Calculated properties

sodium gold sulfide (NaAuS$_{2}$) in Cmcm by DFT-r2SCAN -> volume 25.4 Å³ per atom
LuVNO in P4/mmm, (001) biaxial strain, ε = +1.5% by DFT-r2SCAN -> volume 12.0 Å³ per atom
CdAlPS in R3m by PET-OMAD-S (machine-learned potential) -> lowest optical phonon at the zone centre (negative if imaginary) 67.10 cm⁻¹
ordered In$_{0.5}$Al$_{1.5}$O$_{3}$ in C2/m by TPSS (remark: doubtful) -> hole mass (harmonic mean over directions) 1.399 m_e
orthorhombic caesium lead bromide by MACE-MPA-0 (machine-learned potential) -> volume 40.8 Å³ per atom [lab value: volume = 39.66 Å³/atom (293 K, diffraction)]
vanadium selenide (V$_{2}$Se$_{3}$) in R-3c by DFT-PBEsol (remark: not the ground state; doubtful) -> volume 17.6 Å³ per atom
MnOBr in Pmmn by DFT-r2SCAN -> net magnetic moment 1.33 μB per atom
ZrGeO4 in Cmmm by DFT-PBEsol (remark: without LO-TO splitting) -> highest zone-center phonon frequency 781 cm⁻¹ [lab value: ZrGeO4 (I41/a): highest zone-centre phonon = 802 cm⁻¹ (powder, Raman spectroscopy)]
magnesium manganese selenide (Mg$_{2}$MnSe$_{3}$) in Imm2 by DFT-HSE06 -> calculated band gap 2.76 eV
PbNiC2O6 in R-3m by SevenNet-l3i5 (machine-learned potential) -> elastic constant C44 3.41 GPa, Poisson's ratio (Hill average) 0.403
InAlWO₆ in P3̄1c by DFT-PBEsol -> mean electron effective mass 0.94 electron masses
HfTiSi2C4 in P3m1 by r2SCAN-L -> onset of strong absorption (10 per μm) 1.268 eV, reflectance at 589 nm 30.94 %, refractive index at 589 nm 3.341, extinction coefficient at 589 nm 0.713, refractive index at 193 nm 2.441, extinction coefficient at 193 nm 2.253